DFT results

Calculations on the strontium europium iridium oxide Sr3EuIrO6 (R-3c) with HSE yield a calculated energy gap of 1.65 eV.

Calculations on tristrontium silicate (P4/ncc) with HSE yield a calculated energy gap of 5.56 eV.

Calculations on the hafnium vanadium fluoride HfVF6 (Fm-3m) with GW (G₀W₀@r2SCAN) yield a calculated energy gap of 4.81 eV.

With HSE, we obtain for the strontium gold scandium oxide SrAu3Sc4O12 (Im-3) a calculated energy gap of 0.00 eV.

Calculations on Ga(NO2)(NO3)4 (I-4) with HSE yield a calculated energy gap of 3.83 eV.

Calculations on the neptunium plutonium telluride NpPuTe6 (Amm2) with HSE yield a calculated energy gap of 0.00 eV.

With HSE, we obtain for the cesium zinc uranium sulfide CsZnUS3 (Cmcm) a calculated energy gap of 0.96 eV.

Calculations on NaLiSnBr4 (Imma) with HSE yield a calculated energy gap of 3.34 eV.

With HSE, we obtain for the lanthanum palladium telluride La4PdTe3 (Cmmm) a calculated energy gap of 0.00 eV.

With HSE, we obtain for HoAsS (Pnma) (remark: 4f levels left out) a calculated energy gap of 0.00 eV.

Calculations on Sb4Se3 (R-3m) with HSE yield a calculated energy gap of 0.00 eV.

With HSE, we obtain for PtGe2Te2Se2 (C2/m) a calculated energy gap of 0.44 eV.

Calculations on the rubidium nickel cobalt sulfide Rb2NiCo2S4 (Fmmm) with HSE yield a calculated energy gap of 2.32 eV.

Calculations on the rubidium potassium plutonium bromide RbK2PuBr6 (P2_1/c) with HSE yield a calculated energy gap of 3.60 eV.

With r²SCAN, we obtain for Ca11Fe2N10 (Cm) a calculated energy gap of 0.81 eV.

With HSE, we obtain for SbAs (R3m) a calculated energy gap of 0.00 eV. In experiments on SbAs (R3m), the band gap is 0 eV (metallic, no gap).

With r²SCAN, we obtain for PrOs4P12 (Im-3) (remark: 4f levels left out) a calculated energy gap of 0.00 eV. Experiment gives it a band gap of 0 eV (filled skutterudite, a metal, no gap).

Calculations on C10H6Cu3N16O4 (P2_1/c) with r2SCAN+rVV10 yield a calculated energy gap of 1.01 eV.

With HSE, we obtain for SrCa2Ti2O7 (I4/mmm) a calculated energy gap of 3.35 eV.

With HSE, we obtain for the lithium cerium samarium sulfide Li4CeSm3S8 (R-3m) (remark: 4f levels left out) a calculated energy gap of 2.51 eV.

Calculations on the rubidium cobalt chromium chloride RbCo2CrCl8 (R-3) with HSE yield a calculated energy gap of 2.97 eV.

Calculations on the silver zinc tungsten oxide AgZn2WO6 (P1) with HSE yield a calculated energy gap of 1.87 eV.

Calculations on the scandium chromium sulfide ScCrS3 (R-3) with HSE yield a calculated energy gap of 1.74 eV.

Calculations on CaTi2O2(PO4)2 (Fdd2) with r²SCAN yield a calculated energy gap of 3.06 eV.